Calculated properties

Ba4S3O (Pm-3m); DFT-LDA; volume: 28.9 Å³ per atom
ordered AgAl0.5Ga0.5Te2 (I-4); GGA-PBEsol; volume: 29.9 Å³ per atom
AlWCN (P3m1); PET-MAD-S 1.6 (machine-learned potential); volume: 11.7 Å³ per atom
NiAgRu2 (P4/mmm); r²SCAN; volume: 13.6 Å³ per atom
P-Ti3AlC; PET-MAD-S 1.6 (machine-learned potential); volume: 14.5 Å³ per atom
B2 CdAg; PET-OMAD-S (machine-learned potential); volume: 18.1 Å³ per atom [expt.: volume 18.46 Å³/atom (diffraction)]
NaCl-type lithium iodide; GGA-PBEsol; volume: 25.7 Å³ per atom [expt.: volume 27.00 Å³/atom (diffraction)]
β-tin silicon (I41/amd); r²SCAN; volume: 15.2 Å³ per atom [expt.: Si (Fd-3m): volume 20.02 Å³/atom (298 K, diffraction)]
ordered In0.25Ga0.25Al0.5P (P-42m); DFT-LDA; volume: 21.1 Å³ per atom
alpha-germanium monotelluride (R3m); PET-OMAD-S (machine-learned potential); volume: 26.1 Å³ per atom [expt.: GeTe (Fm-3m): volume 26.81 Å³/atom (diffraction)]
alpha-tin (Fd-3m), (001) plane strained biaxially by -1%; DFT-LDA; volume: 34.0 Å³ per atom [expt.: unstrained Sn (Fd-3m): volume 34.19 Å³/atom (diffraction)]
antiperovskite K3OI; r²SCAN; volume: 29.7 Å³ per atom [expt.: volume 29.49 Å³/atom (diffraction)]
LaRh2Si2 (I4/mmm); DFT-LDA; volume: 16.8 Å³ per atom
half-Heusler HfNiSn (F-43m); PET-OMat-S (machine-learned potential); volume: 18.9 Å³ per atom [expt.: volume 18.77 Å³/atom (diffraction)]
strontium dicarbide-I; GGA-PBE; volume: 19.5 Å³ per atom [expt.: volume 19.09 Å³/atom (diffraction)]
WMoGe (P3m1); PET-OMat-S (machine-learned potential); volume: 16.0 Å³ per atom
AlB2-type magnesium diboride (P6/mmm), ε_[11-20] = -0.5%, uniaxial; GGA-PBEsol; volume: 9.4 Å³ per atom [expt.: unstrained MgB2 (P6/mmm): volume 9.68 Å³/atom (diffraction)]
beta-lithium aluminide (Fd-3m), 20 GPa; DFT-LDA; volume: 12.1 Å³ per atom
InBNAs (R3m); GGA-PBEsol; volume: 14.8 Å³ per atom
BeTe (F-43m); PBE+D4; volume: 21.9 Å³ per atom
gallium(III) phosphide (GaP); GGA-PBE; volume: 20.9 Å³ per atom [expt.: volume 20.24 Å³/atom (diffraction)]
ordered Mg0.5Cd0.5Te (P-4m2); LAK; volume: 36.0 Å³ per atom
cesium peroxide (CsO) (P63/mmc); GGA-PBE; volume: 26.8 Å³ per atom [expt.: CsO (Immm): volume 26.11 Å³/atom (diffraction)]
ordered Sn0.5Ge0.5Se2 (I-4); MS2; volume: 30.5 Å³ per atom